Relaxed structures from a DFT study of Cd on Ta's site in LiTaO3 (R3c)

They can include metastable forms and reference structures, such as a clean host or a free molecule. Learned potentials proposed many of the starting structures, and made any amorphous part.

A periodic cell (1 Cd, 16 Li, 48 O and 15 Ta atoms, charge +2, net moment 1 μB), relaxed in DD-RSH-CAM with forces of up to 0.20 eV/Å left:
80
Lattice="5.1374 -8.8982 0 -5.1374 -8.8982 0 -5.1374 -2.9661 -9.201" pbc="T T T"
Li -7.616 -16.22 -9.127
Li -5.154 -11.867 -9.113
O -0.6 -12.57 -8.599
Ta -2.612 -10.23 -8.631
Ta -5.188 -6.277 -8.604
Ta -5.103 -14.835 -8.449
Ta -7.682 -10.379 -8.415
O -1.62 -12.044 -7.822
O -4.115 -19.365 -7.525
O -4.039 -16.096 -7.496
O -6.738 -15.087 -7.488
O -4.503 -13.315 -7.479
O -4.067 -10.666 -7.478
O -1.918 -8.889 -7.488
O -7.003 -8.819 -7.47
O -4.094 -7.28 -7.477
O -1.485 -14.991 -7.382
O -6.617 -11.657 -7.446
Li -5.112 -17.836 -6.989
Li -2.634 -13.474 -6.868
Li -5.089 -8.987 -6.839
Li -7.386 -13.307 -6.614
Ta -2.524 -16.341 -6.151
Ta -5.03 -11.889 -6.158
Cd 0.054 -11.792 -6.142
Ta -2.528 -7.403 -6.135
O -3.556 -17.595 -5.178
O -3.1 -14.757 -5.19
O -3.4 -12.123 -5.188
O -5.667 -10.356 -5.179
O -3.542 -8.694 -5.152
O -0.898 -7.536 -5.164
O -3.132 -5.884 -5.208
O -3.224 -3.225 -5.156
O -0.902 -13.429 -5.075
O -6.013 -13.168 -5.137
O -0.811 -10.156 -5.13
O -6.059 -7.673 -5.123
Li -7.654 -10.388 -4.867
Li -5.094 -14.812 -4.672
Li -2.587 -10.422 -4.597
Li -5.017 -6.058 -4.518
Ta -0.113 -8.929 -3.984
Ta -5.101 -8.917 -3.886
Ta -2.56 -4.362 -3.857
Ta -2.608 -13.394 -3.772
O 0.93 -13.581 -2.916
O 0.958 -10.24 -2.934
O 0.703 -7.37 -2.906
O -1.534 -5.797 -2.888
O -1.561 -18.077 -2.823
O -1.581 -14.652 -2.805
O -4.223 -13.541 -2.847
O -1.959 -11.844 -2.848
O -4.123 -10.188 -2.816
O -1.61 -9.088 -2.794
O -4.533 -7.424 -2.81
Li -5.127 -11.852 -2.698
O -1.893 -2.948 -2.744
Li -2.495 -16.356 -2.447
Li -0.074 -11.914 -2.231
Li -2.6 -7.416 -2.21
Ta 2.359 -10.331 -1.697
Ta -0.047 -6.112 -1.73
Ta 0.045 -14.784 -1.559
Ta -2.527 -10.346 -1.539
Li -5.008 -8.687 -0.955
O 1.914 -8.799 -0.703
O -1 -16.096 -0.605
O -0.589 -13.288 -0.574
O 1.544 -11.663 -0.598
O -0.938 -10.632 -0.558
O -3.131 -8.826 -0.585
O -0.95 -7.267 -0.585
O -3.473 -6.156 -0.612
O 1.612 -6.072 -0.554
O -0.723 -4.494 -0.58
O -3.651 -11.552 -0.423
O -1.048 -1.647 -0.342
Li 2.445 -13.391 -0.02

A periodic cell (1 Cd, 16 Li, 48 O and 15 Ta atoms, charge +1), relaxed in DD-RSH-CAM with forces of up to 0.27 eV/Å left:
80
Lattice="5.1374 -8.8982 0 -5.1374 -8.8982 0 -5.1374 -2.9661 -9.201" pbc="T T T"
Li -2.682 -16.367 -9.184
Li -7.631 -16.221 -9.149
Li -5.173 -11.827 -9.123
O -0.598 -12.589 -8.559
Ta -2.605 -10.237 -8.621
Ta -5.21 -6.269 -8.605
Ta -5.096 -14.827 -8.435
Ta -7.69 -10.384 -8.416
O -1.629 -12.05 -7.825
O -4.108 -19.435 -7.499
O -4.077 -16.137 -7.501
O -6.744 -15.072 -7.477
O -6.605 -11.671 -7.467
O -4.061 -10.674 -7.476
O -1.932 -8.881 -7.481
O -7.023 -8.844 -7.46
O -4.119 -7.258 -7.47
O -1.546 -15.046 -7.428
O -4.477 -13.339 -7.445
Li -5.119 -17.898 -6.974
Li -5.112 -8.989 -6.846
Li -2.488 -13.474 -6.72
Li -7.406 -13.287 -6.608
Ta -5.038 -11.893 -6.151
Ta -2.571 -16.342 -6.139
Cd 0.038 -11.833 -6.054
Ta -2.536 -7.379 -6.131
O -3.583 -17.637 -5.182
O -3.209 -14.836 -5.174
O -5.673 -10.342 -5.192
O -0.845 -10.125 -5.154
O -3.168 -5.863 -5.215
O -1.078 -13.357 -5.116
O -6.027 -13.171 -5.136
O -3.457 -12.084 -5.137
O -3.559 -8.674 -5.149
O -6.093 -7.655 -5.113
O -0.926 -7.514 -5.137
O -3.199 -3.211 -5.133
Li -7.647 -10.372 -4.874
Li -5.074 -14.772 -4.616
Li -2.614 -10.396 -4.573
Li -5.121 -5.913 -4.596
Ta -0.127 -8.929 -3.987
Ta -2.469 -13.387 -3.864
Ta -5.113 -8.898 -3.885
Ta -2.552 -4.358 -3.835
O -4.196 -13.607 -2.881
O 0.955 -13.577 -2.88
O 0.936 -10.262 -2.929
O 0.702 -7.414 -2.89
O -1.534 -5.806 -2.896
O -1.586 -18.074 -2.838
O -1.549 -14.681 -2.808
O -1.984 -11.847 -2.797
O -4.139 -10.177 -2.816
O -1.616 -9.103 -2.791
O -4.53 -7.446 -2.777
Li -5.058 -11.907 -2.729
O -1.873 -2.953 -2.72
Li -2.505 -16.348 -2.476
Li -0.08 -11.923 -2.225
Li -2.567 -7.413 -2.164
Ta -0.004 -6.084 -1.766
Ta 2.349 -10.334 -1.702
Ta 0.036 -14.788 -1.552
Ta -2.531 -10.364 -1.534
Li -5.004 -8.717 -0.958
O 1.913 -8.811 -0.7
O -0.986 -16.11 -0.574
O -0.595 -13.29 -0.57
O 1.544 -11.659 -0.587
O -3.134 -8.828 -0.591
O -0.958 -7.229 -0.595
O -3.485 -6.156 -0.588
O -0.71 -4.489 -0.585
O -0.942 -10.62 -0.536
O 1.621 -6.081 -0.545
O -3.655 -11.55 -0.406
O -1.039 -1.63 -0.365

A periodic cell (1 Cd, 16 Li, 48 O and 15 Ta atoms, net moment 3 μB), relaxed in DD-RSH-CAM with forces of up to 0.21 eV/Å left:
80
Lattice="5.1374 -8.8982 0 -5.1374 -8.8982 0 -5.1374 -2.9661 -9.201" pbc="T T T"
Li 0.003 -11.869 -9.121
Ta -5.136 -14.837 -8.509
Ta -7.736 -10.362 -8.469
Ta -2.576 -10.424 -8.469
Ta -5.097 -5.923 -8.47
O -4.229 -19.297 -7.667
O -1.724 -11.816 -7.665
O -4.316 -4.489 -7.672
O -4.073 -16.078 -7.533
O -6.748 -15.13 -7.541
O -1.577 -15.002 -7.459
O -4.586 -13.287 -7.541
O -6.767 -11.666 -7.454
O -4.239 -10.616 -7.523
O -1.923 -8.926 -7.465
O -7.067 -8.816 -7.525
O -4.1 -7.269 -7.519
Li -5.08 -17.723 -6.974
Li -7.659 -13.451 -6.989
Li -2.668 -13.346 -6.984
Li -5.136 -8.906 -6.929
Cd 0.004 -11.873 -6.306
Ta -2.538 -16.309 -6.198
Ta -5.156 -11.855 -6.197
Ta -2.57 -7.449 -6.199
O -3.608 -17.564 -5.232
O -3.148 -14.76 -5.214
O -6.179 -13.153 -5.207
O -3.531 -12.144 -5.23
O -5.738 -10.33 -5.214
O -3.588 -8.71 -5.207
O -6.072 -7.656 -5.208
O -0.929 -7.687 -5.211
O -3.121 -5.887 -5.238
O -0.947 -13.436 -5.053
O -0.873 -10.256 -5.064
O -3.297 -3.01 -5.06
Li 0.004 -5.939 -4.592
Li -2.531 -19.127 -4.532
Li -2.717 -10.438 -4.532
Li -5.003 -6.046 -4.538
Ta -5.137 -8.903 -3.898
Ta -2.653 -13.385 -3.81
Ta 0.019 -8.812 -3.81
Ta -2.496 -4.513 -3.81
O 0.922 -13.575 -3
O -1.936 -11.804 -3
O 1.023 -10.22 -2.994
O -4.557 -7.347 -2.952
O -1.628 -18.074 -2.949
O -4.268 -13.555 -2.896
O -4.083 -10.173 -2.943
O 0.674 -7.324 -2.898
O -1.537 -5.824 -2.895
O -1.647 -14.631 -2.795
O -1.569 -9.059 -2.803
O -1.913 -3.009 -2.805
Li 0.003 -11.874 -2.301
Li -2.581 -7.424 -2.208
Li 2.58 -7.434 -2.202
Li 0.004 -2.955 -2.207
Ta -0.011 -14.852 -1.581
Ta -2.568 -10.371 -1.583
Ta 2.589 -10.392 -1.581
Ta 0.004 -5.936 -1.506
O -3.579 -11.721 -0.704
O 1.926 -8.834 -0.708
O -3.47 -6.146 -0.704
O -1.01 -16.129 -0.623
O -0.584 -13.303 -0.629
O 1.549 -11.66 -0.62
O -0.949 -10.632 -0.619
O -3.172 -8.856 -0.625
O -0.983 -7.246 -0.591
O 1.631 -6.134 -0.594
O -0.639 -4.423 -0.596
O -0.938 -1.718 -0.623
Li -2.554 -13.36 -0.016
Li -0.002 -8.908 -0.015
Li -2.562 -4.444 -0.013

A periodic cell (1 Cd, 16 Li, 48 O and 15 Ta atoms, charge -3), relaxed in DD-RSH-CAM with forces of up to 0.15 eV/Å left:
80
Lattice="5.1374 -8.8982 0 -5.1374 -8.8982 0 -5.1374 -2.9661 -9.201" pbc="T T T"
Li 0 -11.861 -8.956
Ta -5.137 -14.833 -8.477
Ta -7.707 -10.361 -8.481
Ta -2.584 -10.392 -8.478
Ta -5.117 -5.94 -8.482
O -4.187 -19.36 -7.661
O -1.684 -11.743 -7.662
O -4.394 -4.49 -7.659
O -4.135 -16.129 -7.515
O -1.625 -15.071 -7.512
O -6.761 -15.046 -7.516
O -4.51 -13.308 -7.522
O -6.685 -11.668 -7.507
O -4.223 -10.593 -7.523
O -7.061 -8.837 -7.526
O -1.958 -8.848 -7.516
O -4.121 -7.261 -7.521
Li -5.138 -8.897 -6.927
Li -2.449 -13.331 -6.836
Li -0.04 -9.003 -6.834
Li -2.637 -4.361 -6.827
Ta -2.594 -16.305 -6.177
Ta -5.127 -11.895 -6.177
Ta -2.548 -7.398 -6.174
Cd 0.002 -11.866 -6.137
O -3.571 -17.627 -5.222
O -3.266 -14.848 -5.198
O -1.132 -13.417 -5.159
O -6.057 -13.2 -5.197
O -3.499 -12.076 -5.218
O -5.728 -10.347 -5.208
O -0.774 -10.115 -5.152
O -3.578 -8.688 -5.203
O -6.097 -7.655 -5.203
O -0.949 -7.548 -5.195
O -3.199 -5.887 -5.224
O -3.23 -3.171 -5.152
Li -7.697 -10.374 -4.603
Li -2.573 -10.377 -4.596
Li -5.128 -5.938 -4.604
Li 0.003 -5.931 -4.484
Ta -2.502 -13.355 -3.906
Ta -0.037 -8.951 -3.906
Ta -5.138 -8.9 -3.898
Ta -2.591 -4.386 -3.901
O -1.621 -18.036 -2.925
O -4.214 -13.584 -2.94
O 0.922 -13.559 -2.928
O -1.93 -11.811 -2.926
O -4.116 -10.183 -2.925
O 1.014 -10.219 -2.924
O -4.531 -7.368 -2.93
O 0.624 -7.356 -2.935
O -1.542 -5.762 -2.937
O -1.594 -14.657 -2.823
O -1.62 -9.086 -2.825
O -1.911 -2.949 -2.826
Li 0.002 -11.866 -2.296
Li -2.524 -7.361 -2.246
Li 2.504 -7.402 -2.243
Li 0.03 -3.025 -2.246
Ta -0.001 -14.843 -1.581
Ta -2.572 -10.372 -1.581
Ta 2.579 -10.382 -1.578
Ta 0 -5.932 -1.648
O -3.578 -11.721 -0.682
O 1.918 -8.834 -0.683
O -1.012 -7.228 -0.651
O -3.469 -6.135 -0.682
O -0.993 -16.114 -0.606
O -0.597 -13.303 -0.607
O 1.555 -11.665 -0.602
O -0.948 -10.619 -0.6
O -3.18 -8.875 -0.606
O 1.627 -6.165 -0.649
O -0.61 -4.41 -0.648
O -0.957 -1.703 -0.602
Li -0.019 -8.854 -0.01
Li -2.512 -4.452 -0.005
Li 2.544 -4.494 -0.009

A periodic cell (1 Cd, 16 Li, 48 O and 15 Ta atoms, charge -2, net moment 1 μB), relaxed in DD-RSH-CAM with forces of up to 0.20 eV/Å left:
80
Lattice="5.1374 -8.8982 0 -5.1374 -8.8982 0 -5.1374 -2.9661 -9.201" pbc="T T T"
Li -5.141 -11.857 -9.193
Li -2.596 -7.468 -9.2
Li -0.025 -11.874 -8.994
Ta -5.148 -14.841 -8.488
Ta -7.717 -10.364 -8.47
Ta -2.59 -10.391 -8.485
Ta -5.098 -5.932 -8.485
O -4.199 -19.311 -7.669
O -1.694 -11.753 -7.666
O -4.383 -4.469 -7.674
O -4.105 -16.088 -7.503
O -6.758 -15.06 -7.525
O -1.598 -15.024 -7.494
O -4.538 -13.285 -7.546
O -6.706 -11.655 -7.473
O -4.223 -10.596 -7.516
O -1.954 -8.856 -7.516
O -7.051 -8.817 -7.529
O -4.113 -7.256 -7.523
Li -2.57 -13.317 -6.978
Li -5.114 -8.9 -6.93
Li -0.045 -8.968 -6.835
Li -2.65 -4.372 -6.827
Ta -2.551 -16.312 -6.197
Ta -5.126 -11.9 -6.177
Cd 0.015 -11.822 -6.201
Ta -2.546 -7.409 -6.18
O -3.56 -17.575 -5.213
O -3.119 -14.759 -5.214
O -6.049 -13.2 -5.183
O -3.461 -12.108 -5.238
O -5.718 -10.357 -5.2
O -3.567 -8.696 -5.203
O -6.066 -7.665 -5.216
O -0.936 -7.555 -5.21
O -3.176 -5.894 -5.223
O -0.985 -13.487 -5.103
O -0.749 -10.123 -5.139
O -3.256 -3.176 -5.148
Li -2.551 -10.393 -4.634
Li -2.571 -1.49 -4.598
Li -5.025 -6.068 -4.54
Li -0.047 -5.969 -4.499
Ta -5.14 -8.921 -3.897
Ta -0.038 -8.938 -3.904
Ta -2.598 -4.385 -3.906
Ta -2.642 -13.368 -3.805
O 0.899 -13.569 -2.95
O -1.913 -11.823 -2.969
O 0.62 -7.311 -2.95
O -1.615 -18.039 -2.925
O -4.25 -13.53 -2.901
O -4.106 -10.183 -2.919
O 1.021 -10.197 -2.926
O -4.551 -7.356 -2.948
O -1.549 -5.76 -2.914
O -1.641 -14.627 -2.798
O -1.618 -9.071 -2.824
O -1.927 -2.948 -2.831
Li 0.01 -11.861 -2.288
Li -2.557 -7.363 -2.281
Li 2.485 -7.403 -2.232
Li -0.033 -2.992 -2.187
Ta 0.002 -14.847 -1.58
Ta -2.571 -10.36 -1.583
Ta 2.575 -10.377 -1.583
Ta -0.05 -5.973 -1.603
O -3.568 -11.72 -0.693
O 1.917 -8.829 -0.686
O -3.465 -6.14 -0.694
O -1.003 -16.112 -0.617
O -0.586 -13.305 -0.605
O 1.553 -11.66 -0.609
O -0.945 -10.625 -0.617
O -3.17 -8.872 -0.6
O -1.007 -7.255 -0.618
O 1.608 -6.161 -0.641
O -0.618 -4.418 -0.635
O -0.949 -1.713 -0.62
Li -2.519 -4.432 -0.039

A periodic cell (1 Cd, 16 Li, 48 O and 15 Ta atoms, charge +1, net moment 2 μB), relaxed in DD-RSH-CAM with forces of up to 0.15 eV/Å left:
80
Lattice="5.1374 -8.8982 0 -5.1374 -8.8982 0 -5.1374 -2.9661 -9.201" pbc="T T T"
Li -2.671 -16.322 -9.162
Li -5.112 -11.927 -9.195
Li -2.552 -7.419 -9.127
Ta -5.229 -6.201 -8.653
Ta -5.163 -14.826 -8.483
Ta -2.57 -10.382 -8.475
Ta -7.725 -10.362 -8.445
O -4.249 -19.236 -7.712
O -1.641 -11.745 -7.685
O -1.684 -15.123 -7.602
O -4.131 -16.079 -7.494
O -6.787 -15.08 -7.528
O -4.567 -13.271 -7.537
O -4.215 -10.604 -7.504
O -1.928 -8.866 -7.499
O -7.07 -8.844 -7.49
O -4.132 -7.278 -7.536
O -6.776 -11.667 -7.392
Li -2.587 -13.376 -7.154
O -4.618 -4.733 -7.154
Li -5.126 -17.648 -6.965
Li -5.131 -8.905 -6.852
Li -2.417 -4.541 -6.738
Ta -2.556 -16.305 -6.174
Ta -5.124 -11.843 -6.197
Cd -0.023 -11.484 -6.204
Ta -2.551 -7.435 -6.166
O -0.177 -13.698 -6.071
O -3.624 -17.558 -5.216
O -3.054 -14.7 -5.219
O -6.129 -13.152 -5.187
O -3.469 -12.123 -5.21
O -5.707 -10.339 -5.189
O -3.593 -8.689 -5.196
O -6.082 -7.664 -5.2
O -0.935 -7.582 -5.195
O -3.089 -5.87 -5.211
O -3.263 -3.033 -5.123
O -0.914 -10.164 -4.95
Li -0.032 -6.004 -4.656
Li -2.524 -19.123 -4.484
Li -2.682 -10.405 -4.531
Li -4.977 -6.08 -4.49
Ta -5.134 -8.893 -3.879
Ta -0.07 -8.943 -3.878
Ta -2.77 -13.332 -3.764
Ta -2.475 -4.483 -3.79
O -1.524 -14.537 -2.995
O 0.942 -13.526 -3.004
O -1.613 -18.058 -2.916
O -1.996 -11.813 -2.916
O -4.1 -10.166 -2.901
O 1.044 -10.193 -2.929
O -4.537 -7.332 -2.95
O 0.672 -7.305 -2.93
O -1.549 -5.823 -2.879
O -4.298 -13.501 -2.825
O -1.895 -2.972 -2.8
O -1.608 -9.021 -2.714
Li -2.515 -16.352 -2.285
Li -0.027 -11.84 -2.289
Li -5.165 -11.749 -2.327
Li -2.636 -7.399 -2.243
Ta 0.008 -14.798 -1.602
Ta 2.562 -10.377 -1.554
Ta 0.01 -6.125 -1.577
Ta -2.577 -10.328 -1.541
O -1.052 -16.064 -0.693
O 1.935 -8.821 -0.673
O -3.471 -6.143 -0.716
O -0.593 -13.277 -0.63
O -3.634 -11.648 -0.554
O 1.535 -11.649 -0.593
O -0.962 -10.617 -0.594
O -0.981 -7.321 -0.562
O 1.616 -6.11 -0.601
O -0.723 -4.526 -0.627
O -0.942 -1.732 -0.562
O -3.239 -8.876 -0.534
Li -0.096 -17.663 -0.037

A periodic cell (1 Cd, 16 Li, 48 O and 15 Ta atoms, charge +3), relaxed in DD-RSH-CAM with forces of up to 0.34 eV/Å left:
80
Lattice="5.1374 -8.8982 0 -5.1374 -8.8982 0 -5.1374 -2.9661 -9.201" pbc="T T T"
Li -2.694 -16.347 -9.197
Li -7.619 -16.2 -9.108
Li -5.147 -11.879 -9.114
O -0.565 -12.595 -8.606
Ta -2.6 -10.246 -8.619
Ta -5.197 -6.28 -8.61
Ta -5.102 -14.833 -8.425
Ta -7.689 -10.393 -8.413
O -1.537 -12.042 -7.796
O -4.066 -16.117 -7.476
O -6.752 -15.091 -7.473
O -6.637 -11.66 -7.462
O -4.076 -10.676 -7.473
O -1.933 -8.902 -7.471
O -7.028 -8.848 -7.457
O -4.111 -7.276 -7.472
O -4.135 -19.453 -7.426
O -1.531 -15.053 -7.435
O -4.511 -13.331 -7.427
Li -5.127 -17.846 -6.948
Li -2.529 -13.49 -6.785
Li -5.092 -8.975 -6.825
Li -7.391 -13.357 -6.683
Ta -2.534 -16.355 -6.152
Ta -5.038 -11.851 -6.161
Cd 0.07 -11.841 -6.103
Ta -2.541 -7.405 -6.131
O -3.204 -3.28 -5.314
O -3.571 -17.595 -5.158
O -3.071 -14.749 -5.194
O -0.968 -13.29 -5.177
O -5.689 -10.331 -5.19
O -0.823 -10.156 -5.155
O -3.169 -5.892 -5.182
O -6.116 -13.116 -5.131
O -3.463 -12.088 -5.136
O -3.555 -8.696 -5.143
O -6.074 -7.655 -5.107
O -0.917 -7.524 -5.146
Li -7.648 -10.363 -4.771
Li -5.052 -14.794 -4.652
Li -2.604 -10.385 -4.55
Li -5.102 -5.952 -4.584
Ta -0.136 -8.933 -3.985
Ta -5.102 -8.903 -3.878
Ta -2.553 -13.34 -3.795
Ta -2.54 -4.485 -3.782
O -1.543 -14.64 -2.852
O -4.199 -13.585 -2.893
O 0.945 -13.575 -2.885
O 0.943 -10.246 -2.935
O 0.689 -7.383 -2.888
O -1.552 -5.805 -2.863
O -1.585 -18.087 -2.833
O -1.964 -11.817 -2.816
O -4.139 -10.178 -2.799
O -1.624 -9.092 -2.793
O -4.538 -7.439 -2.766
O -1.94 -2.956 -2.8
Li -5.122 -11.873 -2.678
Li -2.49 -16.35 -2.635
Li -0.068 -11.907 -2.203
Li -2.601 -7.452 -2.195
Ta 2.34 -10.326 -1.694
Ta 0.019 -6.119 -1.687
Ta 0.016 -14.789 -1.537
Ta -2.533 -10.351 -1.512
Li -5.015 -8.706 -1.018
O 1.904 -8.824 -0.656
O -1.011 -16.108 -0.59
O -0.607 -13.286 -0.565
O 1.533 -11.665 -0.592
O -3.142 -8.81 -0.578
O -0.965 -7.234 -0.563
O -0.708 -4.481 -0.62
O -0.944 -10.615 -0.525
O -3.515 -6.16 -0.543
O 1.617 -6.068 -0.536
O -3.654 -11.547 -0.409
O -1.054 -1.65 -0.354

A periodic cell (1 Cd, 16 Li, 48 O and 15 Ta atoms, charge +3), relaxed in DD-RSH-CAM with forces of up to 0.19 eV/Å left:
80
Lattice="5.1374 -8.8982 0 -5.1374 -8.8982 0 -5.1374 -2.9661 -9.201" pbc="T T T"
Li -7.614 -16.208 -9.121
Li -5.167 -11.887 -9.128
O -0.62 -12.584 -8.639
Ta -2.597 -10.25 -8.613
Ta -5.193 -6.295 -8.594
Ta -5.096 -14.847 -8.465
Ta -7.705 -10.373 -8.403
O -1.637 -12.065 -7.844
O -4.154 -19.365 -7.532
O -4.032 -16.091 -7.499
O -6.741 -15.139 -7.509
O -4.556 -13.323 -7.458
O -4.084 -10.683 -7.479
O -1.922 -8.923 -7.458
O -7.015 -8.818 -7.466
O -4.102 -7.302 -7.467
O -1.474 -14.981 -7.36
O -6.683 -11.671 -7.414
Li -5.096 -17.802 -7
Li -2.708 -13.51 -6.919
Li -5.102 -8.972 -6.842
Li -7.316 -13.456 -6.703
Ta -5.061 -11.85 -6.167
Cd -0.002 -11.786 -6.192
Ta -2.518 -16.335 -6.146
Ta -2.534 -7.403 -6.135
O -3.129 -5.82 -5.257
O -3.571 -17.564 -5.163
O -3.114 -14.749 -5.194
O -3.455 -12.127 -5.175
O -5.672 -10.327 -5.19
O -6.132 -13.125 -5.136
O -0.82 -10.174 -5.109
O -3.539 -8.683 -5.13
O -6.065 -7.661 -5.107
O -0.914 -7.529 -5.149
O -3.227 -3.045 -5.072
O -0.886 -13.376 -5.038
Li -5.063 -14.82 -4.711
Li -7.603 -10.213 -4.703
Li -2.594 -10.436 -4.564
Li -5.018 -6.028 -4.542
Ta -0.126 -8.932 -3.98
Ta -5.086 -8.91 -3.879
Ta -2.631 -13.392 -3.772
Ta -2.468 -4.479 -3.751
O 0.942 -13.571 -2.956
O 0.967 -10.261 -2.956
O -1.585 -18.117 -2.865
O -4.25 -13.564 -2.853
O 0.702 -7.38 -2.88
O -1.595 -14.649 -2.807
O -1.992 -11.838 -2.844
O -4.135 -10.182 -2.799
O -1.608 -9.092 -2.777
O -4.544 -7.419 -2.802
O -1.555 -5.843 -2.845
O -1.883 -3.011 -2.702
Li -5.107 -11.85 -2.608
Li -2.485 -16.378 -2.547
Li -0.092 -11.905 -2.255
Li -2.603 -7.456 -2.151
Ta 2.352 -10.336 -1.694
Ta 0.018 -6.139 -1.664
Ta 0.022 -14.783 -1.567
Ta -2.532 -10.351 -1.528
Li -4.982 -8.658 -0.94
O 1.912 -8.812 -0.704
O -1.001 -16.091 -0.595
O -0.597 -13.284 -0.591
O 1.538 -11.669 -0.593
O -0.942 -10.63 -0.551
O -3.127 -8.814 -0.584
O -0.941 -7.27 -0.552
O -3.488 -6.156 -0.617
O -0.722 -4.511 -0.57
O 1.623 -6.066 -0.529
O -3.664 -11.547 -0.404
O -1.074 -1.681 -0.353
Li 2.437 -13.404 -0.032

A periodic cell (16 Li, 48 O and 16 Ta atoms), relaxed in DD-RSH-CAM with forces of up to 0.17 eV/Å left:
80
Lattice="5.1374 -8.8982 0 -5.1374 -8.8982 0 -5.1374 -2.9661 -9.201" pbc="T T T"
Li -5.131 -11.867 -9.194
Li 0.001 -11.868 -9.166
Li -7.704 -7.424 -9.194
Li -2.571 -7.417 -9.193
Ta -5.141 -14.834 -8.477
Ta -7.713 -10.387 -8.468
Ta -2.57 -10.386 -8.467
Ta -5.141 -5.932 -8.468
O -4.199 -19.508 -7.507
O -4.121 -16.115 -7.506
O -6.762 -15.069 -7.512
O -1.623 -15.058 -7.502
O -4.535 -13.3 -7.515
O -6.701 -11.67 -7.496
O -1.559 -11.676 -7.502
O -4.198 -10.614 -7.511
O -7.097 -8.851 -7.515
O -1.957 -8.859 -7.505
O -4.124 -7.224 -7.506
O -4.523 -4.404 -7.51
Li -2.561 -13.362 -6.861
Li -5.141 -8.903 -6.904
Li -0.017 -8.907 -6.86
Li -2.569 -4.439 -6.862
Ta -2.573 -16.32 -6.173
Ta -5.135 -11.873 -6.173
Ta -0.001 -11.87 -6.172
Ta -2.568 -7.417 -6.173
O -3.586 -17.604 -5.206
O -3.177 -14.785 -5.211
O -6.15 -13.158 -5.204
O -1.011 -13.158 -5.205
O -3.512 -12.1 -5.206
O -5.742 -10.339 -5.213
O -0.611 -10.337 -5.212
O -3.581 -8.703 -5.206
O -6.086 -7.649 -5.207
O -0.944 -7.647 -5.205
O -3.174 -5.885 -5.212
O -3.511 -3.195 -5.206
Li -2.575 -10.401 -4.578
Li 2.56 -10.369 -4.578
Li -5.117 -5.935 -4.577
Li 0 -5.936 -4.573
Ta -2.575 -13.357 -3.869
Ta -5.141 -8.902 -3.88
Ta -0.008 -8.896 -3.869
Ta -2.566 -4.451 -3.869
O -1.624 -18.038 -2.912
O -1.561 -14.634 -2.895
O -4.197 -13.579 -2.905
O 0.944 -13.582 -2.912
O -1.963 -11.819 -2.915
O -4.12 -10.181 -2.906
O 1.013 -10.185 -2.906
O -1.623 -9.128 -2.901
O -4.537 -7.368 -2.915
O 0.611 -7.369 -2.908
O -1.557 -5.74 -2.899
O -1.959 -2.926 -2.904
Li -0.003 -11.871 -2.285
Li -2.569 -7.416 -2.242
Li 2.561 -7.42 -2.239
Li -0.003 -2.974 -2.242
Ta 0 -14.84 -1.574
Ta -2.573 -10.386 -1.575
Ta 2.571 -10.384 -1.575
Ta -0.001 -5.938 -1.571
O -1.014 -16.122 -0.602
O -0.604 -13.303 -0.615
O -3.588 -11.672 -0.612
O 1.555 -11.669 -0.608
O -0.948 -10.615 -0.608
O -3.175 -8.852 -0.609
O 1.966 -8.848 -0.619
O -1.011 -7.226 -0.603
O -3.511 -6.17 -0.613
O 1.625 -6.161 -0.604
O -0.611 -4.406 -0.609
O -0.944 -1.717 -0.604

A periodic cell (1 Cd, 16 Li, 48 O and 15 Ta atoms, charge +3, net moment 2 μB), relaxed in HSE06 with forces of up to 0.20 eV/Å left:
80
Lattice="5.1374 -8.8982 0 -5.1374 -8.8982 0 -5.1374 -2.9661 -9.201" pbc="T T T"
Li -7.622 -16.201 -9.123
Li -5.153 -11.886 -9.118
O -0.597 -12.594 -8.622
Ta -2.59 -10.242 -8.607
Ta -5.193 -6.284 -8.592
Ta -5.097 -14.846 -8.455
Ta -7.712 -10.379 -8.401
O -1.63 -12.055 -7.824
O -4.164 -19.377 -7.532
O -4.051 -16.112 -7.493
O -6.76 -15.11 -7.51
O -4.536 -13.324 -7.452
O -4.093 -10.664 -7.482
O -1.907 -8.908 -7.463
O -7.005 -8.815 -7.472
O -4.113 -7.309 -7.465
O -1.491 -14.969 -7.368
O -6.683 -11.683 -7.428
Li -5.1 -17.813 -6.976
Li -2.675 -13.491 -6.886
Li -5.106 -8.969 -6.838
Li -7.341 -13.449 -6.722
Ta -5.059 -11.842 -6.166
Cd 0.026 -11.807 -6.169
Ta -2.52 -16.341 -6.148
Ta -2.539 -7.404 -6.136
O -3.567 -17.585 -5.169
O -3.13 -14.75 -5.192
O -3.454 -12.111 -5.167
O -5.691 -10.321 -5.198
O -0.905 -7.515 -5.153
O -3.152 -5.826 -5.25
O -0.914 -13.398 -5.074
O -6.137 -13.131 -5.139
O -0.823 -10.176 -5.134
O -3.53 -8.702 -5.133
O -6.056 -7.648 -5.116
O -3.182 -3.07 -5.114
Li -5.065 -14.808 -4.692
Li -7.607 -10.227 -4.691
Li -2.593 -10.438 -4.551
Li -5.023 -6.028 -4.549
Ta -0.124 -8.937 -3.99
Ta -5.087 -8.909 -3.879
Ta -2.628 -13.395 -3.771
Ta -2.481 -4.473 -3.753
O 0.912 -13.544 -2.972
O 0.955 -10.282 -2.961
O -1.591 -18.102 -2.862
O -4.262 -13.559 -2.859
O 0.714 -7.391 -2.885
O -1.56 -5.854 -2.851
O -1.599 -14.662 -2.812
O -1.972 -11.837 -2.849
O -4.139 -10.191 -2.799
O -1.619 -9.081 -2.791
O -4.523 -7.412 -2.81
O -1.882 -3.004 -2.701
Li -5.104 -11.855 -2.57
Li -2.487 -16.379 -2.489
Li -0.089 -11.904 -2.256
Li -2.6 -7.451 -2.152
Ta 2.343 -10.339 -1.695
Ta 0.017 -6.144 -1.666
Ta 0.023 -14.776 -1.566
Ta -2.521 -10.353 -1.528
Li -4.991 -8.681 -0.947
O 1.904 -8.813 -0.696
O -0.999 -16.1 -0.603
O -0.614 -13.276 -0.595
O 1.548 -11.686 -0.588
O -0.923 -10.61 -0.554
O -3.136 -8.817 -0.585
O -0.943 -7.278 -0.556
O -3.483 -6.14 -0.619
O -0.729 -4.502 -0.577
O 1.633 -6.053 -0.536
O -3.65 -11.559 -0.402
O -1.06 -1.674 -0.382
Li 2.452 -13.398 -0.013
